How well do first-principles methods describe GaMo4S8 (F-43m)?

Lattice constant a. In the lab it is 9.74 Å (diffraction) and 9.73 Å (single crystal, X-ray diffraction). Calculations give 9.739 Å with PBE0, 9.814 Å with PBE, 9.776 Å with SCAN, 9.731 Å with r²SCAN+D3, 9.735 Å with vdW-DF3-opt2, 9.738 Å with HSE06, 9.79 Å with r2SCAN, 9.593 Å with HSE06+D3, 9.696 Å with vdW-DF-cx, 9.75 Å with rev-vdW-DF2, 9.665 Å with PBEsol, 9.592 Å with LDA, 9.648 Å with HSEsol and 9.611 Å with revPBE+D3.

Volume. Experiment gives 17.77 Å³/atom (diffraction). Calculations give 16.97 Å³/atom with LDA, 18.23 Å³/atom with CHGNet 0.3.0 (machine-learned potential), 17.82 Å³/atom with r²SCAN+rVV10, 19.8 Å³/atom with vdW-DF2, 17.76 Å³/atom with PBE0, 18.73 Å³/atom with RPBE, 17.44 Å³/atom with PBE+D3, 17.76 Å³/atom with HSE06, 16.98 Å³/atom with HSE06+D3, 18.05 Å³/atom with r2SCAN, 18.18 Å³/atom with PBE, 17.36 Å³/atom with PBEsol, 17.75 Å³/atom with r²SCAN0 and 17.93 Å³/atom with MS2.